Simulation summary

hcp cobalt metal [P6_3/mmc], (0001)-oriented surface, d_slab = 11.9 Å | DFT (PBEsol) | surface energy per unit area 2.52 J m⁻² [measured: Co (β (HCP), P63/mmc): mean surface energy 2.1 J/m²]
Pt2Sr [Fd-3m], neutral interstitial O, 24 atoms/cell | DFT (PBE) | average DOS within approximately ±0.4 eV of the Fermi level 0.545 states/eV per atom
δ′-niobium(III) nitride | DFT (PBE) | heat of formation -1.14 eV atom⁻¹ [measured: NbN (hexagonal): formation enthalpy -56.8 kcal/mol]
IrPtSi2 [Pmc21], neutral Ir vacancy, 32-atom cell | vdW-DF-C09 | average DOS within approximately ±0.4 eV of the Fermi level 0.208 states/eV per atom
TaHf2Ge4Si2 [C222] | SCAN (remark: doubtful: it includes the strain energy of another functional's geometry) | heat of formation -0.41 eV atom⁻¹
MoZrN2 [P3m1], Ti-for-Zr substitution, site fraction 1/9 | DFT (PBEsol) | energy of substitution -0.21 eV
GaAlN2 [Pmc21], neutral H interstitial, 32-atom cell, from the pure elements | DFT (PBE) (remark: doubtful: it includes the strain energy of another functional's geometry) | formation energy 2.80 eV
ordered CdS0.5Se0.5 [P6_3mc], (10-10)-oriented surface, d_slab = 11.0 Å | DFT (PBEsol) | calculated minimum direct energy gap 0.867 eV
NiCoSi2 [Pmc2_1] | DFT (PBEsol) | average DOS within approximately ±0.2 eV of the Fermi level 0.324 states/eV per atom
WNbO4, film with its surfaces parallel to the (100) planes, ~10 Å slab cut parallel to the {110} planes of the tetragonal parent structure | r2SCAN meta-GGA | average DOS within approximately ±0.2 eV of the Fermi level 0.442 states/eV per atom
B2 CuY | DFT (PBE) | heat of formation -0.25 eV atom⁻¹ [measured: formation enthalpy -39 kJ/mol, or -0.2 eV/atom]
SnNi2LaSi [I4mm], (100)-oriented surface, d_slab = 4.3 Å | DFT (PBE) | surface energy per unit area 1.08 J m⁻²
InNbO4 [P2/c] | PW91 | calculated minimum direct energy gap 3.059 eV
rock salt gallium mononitride, (001)-oriented surface, d_slab = 12.8 Å | DFT (PBE) | surface energy per unit area 0.84 J m⁻²
Ga3As2Sb [I-4m2], (100)-oriented surface, d_slab = 6.2 Å | MACE-MPA-0 (machine-learned potential) | surface energy per unit area 0.50 J m⁻²
AlBP2 [C2/m], (100)-oriented surface, d_slab = 5.9 Å | DFT (PBEsol) | surface energy per unit area 0.72 J m⁻²
Sn2ZnO5 [Cmcm], (001)-oriented surface, d_slab = 10.4 Å | PBEsol+U | ionization energy 6.68 eV
Hf4Se3S5, sheet | PET-OMAD-S (machine-learned potential) (remark: doubtful: the cell and its end members may not have kept one structure) | mixing enthalpy ΔH_mix with respect to HfSe2 and HfS2 in the same 2D structure -0.641 meV atom⁻¹
KBBF (Be2KBO3F2), neutral missing K atom, 36 atoms per supercell, pure elements as reference | DFT (PBE) | formation energy 6.23 eV
titanium diantimonide [I4/mcm], (101)-oriented surface, d_slab = 8.7 Å | DFT (PBEsol) | work function 4.16 eV
vacancy-ordered double perovskite rubidium hexachlorostannate(IV), (111)-oriented surface, d_slab = 11.7 Å | r2SCAN meta-GGA | surface energy per unit area 0.08 J m⁻²
Ga2Ca, film with its surfaces parallel to the (10-10) planes, thickness ~8 Å, Al replacing the outermost Ga atoms | PBEsol+D3(BJ) | work function 4.46 eV
ordered Ge0.75Sn0.25 [Cm] | DFT (PBEsol) | heat of formation 0.06 eV atom⁻¹
ordered Mg0.25Zn0.75O [Cm], (010)-oriented surface, d_slab = 8.1 Å | DFT (PBEsol) | electron affinity (EA) 4.21 eV
Cd3S2Se [Imm2] | r2SCAN meta-GGA | calculated largest energy gap near the Fermi level 1.292 eV | calculated energy gap between occupied and unoccupied states 1.292 eV
IrReHf2 [Fm-3m] | DFT (PBEsol) | a-axis lattice constant 6.465 angstrom
h-magnesium monoxide, (10-10)-oriented surface, d_slab = 9.1 Å | DFT (PBE) | average nearest-neighbor distance ⟨d_NN⟩ 2.000 angstrom | vertical distance between the film's topmost and bottommost nuclei 7.060 angstrom | separation of the closest pair of atoms 1.976 angstrom
Ni3CoSi8 [Pm-3m], neutral Co-on-Si antisite defect, 24 atoms per supercell, pure elements as reference | DFT (PBEsol) | formation energy 0.96 eV
Al2Ce2GeSi [Imm2] | DFT (PBE) | a-axis lattice constant 4.218 angstrom | cell length b 4.234 angstrom | cell length c 14.73 angstrom | crystallographic density D_x 5.492 g/cm³ | average nearest-neighbor distance ⟨d_NN⟩ 2.693 angstrom | separation of the closest pair of atoms 2.420 angstrom
In3YN4 [Pm-3m], neutral missing Y atom, 32 atoms/cell | DFT (PBEsol) | average DOS within approximately ±0.4 eV of the Fermi level 0.566 states/eV per atom
PdPtTe4 [P2_1/c], (001)-oriented surface, d_slab = 10.0 Å | DFT (PBEsol) | average nearest-neighbor distance ⟨d_NN⟩ 2.679 angstrom | vertical distance between the film's topmost and bottommost nuclei 8.347 angstrom | separation of the closest pair of atoms 2.643 angstrom
AlB2-type niobium diboride [P6/mmm], Zr-for-Nb substitution, site fraction 1/8 | DFT (PBEsol) | energy of substitution -0.87 eV